Sr2AlPaO6 (#87) by HSE06 => theoretical VBM–CBM gap 5.36 eV
W2Te3S (Pm) by r2SCAN+rVV10 => theoretical VBM–CBM gap 0.91 eV
Al3BC3 (#194) by HSE06 => theoretical VBM–CBM gap 2.63 eV
K6TlP3 (#1) by r2SCAN+rVV10 => theoretical VBM–CBM gap 1.08 eV
K3Pd4F13 (#139) by HSE06 => theoretical VBM–CBM gap 1.76 eV
MgAlSi (Pnma) by r²SCAN => theoretical VBM–CBM gap 0.00 eV
CaAuSi (P-6m2) by r²SCAN => theoretical VBM–CBM gap 0.00 eV
NaLiBa2F6 (#127) by HSE06 => theoretical VBM–CBM gap 8.55 eV
CaGa2As2 (#166) by r2SCAN+rVV10 => theoretical VBM–CBM gap 0.17 eV
LiTlCaO3 (#44) by r²SCAN => theoretical VBM–CBM gap 1.35 eV
K2VAsO5 (#6) by HSE06 => theoretical VBM–CBM gap 2.13 eV
Rb2Sr(O2)2 (#72) by DD-r2SCANH with spin-orbit coupling => theoretical VBM–CBM gap 6.53 eV
filled skutterudite SmFe4P12 by r²SCAN (remark: 4f levels left out) => theoretical VBM–CBM gap 0.00 eV; vs experiment: band gap 0 eV (a metal, no gap)
NaNbS6 (Cc) by HSE06 => theoretical VBM–CBM gap 2.50 eV
RaBaF4 (#166) by r²SCAN => theoretical VBM–CBM gap 6.88 eV
Mg3SbN (P63/mmc) by r²SCAN => theoretical VBM–CBM gap 0.00 eV; vs experiment: Mg3SbN (Pm-3m): smallest direct gap 1.3 eV (film, 295 K, optical absorption onset)